Yb2Co12P7 (P-6): theory against experiment

### Volume
| source | value | notes |
|---|---|---|
| r2SCAN | 11.72 Å³/atom | calculated |
| experiment | 12.04 Å³/atom | diffraction |